| Crystal | Space group | Case | Theory | Remark | Result | measured |
|---|---|---|---|---|---|---|
| beta-Zr | Im3̄m | - | MS-B86bl | - | average volume per atom 22.7 A^3/atom | volume 23.72 Å³/atom (diffraction) |
| In₃Ir₄Sn₃ | P2/m | - | hybrid DFT (HSE06) | - | min. optical phonon freq. at Γ (imag. as negative) 64.70 cm-1 | - |
| Pb2Mg3S4Se | R3m | - | TM | doubtful: it includes the strain energy of another functional's geometry | enthalpy of formation -0.95 eV per atom | - |
| BNZr₂ | Cmcm | - | DFT (PBEsol) | - | enthalpy of formation -1.38 eV per atom | - |
| Rb₂Sb₂Sn | Ibam | - | hybrid DFT (HSE06) | - | calculated energy band gap 1.23 eV | - |
| MoSe₄Sr | I4₁/amd | - | hybrid DFT (HSE06) | - | density ρ 4.129 g/cm^3; mean nearest-neighbour (NN) spacing 2.443 angstrom; cell length a 10.10 angstrom; c-axis lattice parameter 7.882 angstrom; average first-shell bond length around the Se site 2.295 angstrom | - |
| Ni₃Si | Pm3̄m | +2% (110) biaxial strain | DFT (r2SCAN) | - | average volume per atom 10.7 A^3/atom | - |
| O₄Ru | C2/c | under 1 GPa pressure | DFT (LDA) | doubtful | harmonic mean of the directional hole effective masses 4.105 m0 | - |
| Al₃Mg₂Rh | R3̄m | under 10 GPa pressure | BLYP | - | calculated energy band gap 0.00 eV | - |
| Al₂Rh₂Si | P3̄m1 | in the unit cell of Co₂Al₂Si | DFT (LDA) | - | density of electronic states g(E) within roughly 0.2 eV on either side of the Fermi level 0.338 states/eV per atom | - |
| In3GaAs4 | Amm2 | +1.5% biaxial strain in the (001) plane | hybrid DFT (HSE06) | - | average volume per atom 29.0 A^3/atom | - |
| ordered GaSb₀.₅P₁.₅ | P3m1 | - | DFT (LDA) | - | density of electronic states g(E) within roughly 0.4 eV on either side of the Fermi level 0.252 states/eV per atom | - |
| Au₅Co | C2/m | - | DFT (PBEsol) | - | average volume per atom 16.0 A^3/atom | - |
| Hg₂PbTe₄Zn | R3m | - | MACE-MPA-0 (machine-learned potential) | - | enthalpy of formation -0.26 eV per atom | - |
| Ti7Ni6 | R-3m | +0.75% biaxial strain in the (0001) plane | hybrid DFT (HSE06) | doubtful: the cell's symmetry or starting geometry may have kept it from a lower structure | average volume per atom 13.5 A^3/atom | - |
| Cs₃O₄RbRh | Cm | under +1.8% shear between [010] and [100] | mBEEF | - | largest single-site spin moment (m_max) 1.622 μB | - |
| cubic Cs₂I₆Zr | - | - | hybrid DFT (HSE06) | doubtful: it includes the strain energy of another functional's geometry | enthalpy of formation -1.49 eV per atom | - |
| MnPd | P4/mmm | under 3 GPa pressure | rVV10 | not the ground state | average volume per atom 15.0 A^3/atom | MnPd (P4/mmm) at ambient pressure: volume 14.84 Å³/atom (diffraction) |
| Ni₇Rh₂ | Fmmm | - | AM05 | - | magnetic moment 0.69 Bohr magnetons per atom | - |
| AgPt₇ | R3̄m | - | SevenNet-l3i5 (machine-learned potential) | - | enthalpy of formation -0.01 eV per atom | - |
| Co₅Ge | Cmmm | - | DFT (PBEsol) | - | density of electronic states g(E) within roughly 0.2 eV on either side of the Fermi level 1.226 states/eV per atom; spin polarization around the Fermi energy -48.42 %; largest single-site spin moment (m_max) 1.354 μB; magnetocrystalline anisotropy energy (MAE, easy axis positive) 0.005 meV atom⁻¹; magneto-crystalline anisotropy energy (MAE) per volume (positive values favour an easy axis) 0.074 MJ/m³; orbital magnetic moment of the most magnetic element 0.053 μB | - |
| monoclinic tetrathiafulvalene (C₆H₄S₄) | - | - | PET-MAD-S 1.6+D3(BJ) (machine-learned potential) | - | enthalpy of formation 0.14 eV per atom | formation enthalpy 290.8 kJ/mol (from the enthalpy of combustion) |
| L12 Ir₃Nb | - | - | DFT (r2SCAN) | - | bulk modulus K 338 GPa | - |
| Al₈Fe₄La | I4/mmm | biaxially strained by -2.25% in the (001) plane, cell otherwise fixed | PBEsol+DMFT | - | maximum dynamically screened moment of a d shell in the paramagnetic state 0.952 μB; max. instantaneous d moment 1.903 μB; quasiparticle mass enhancement factor m*/mb 2.458 | - |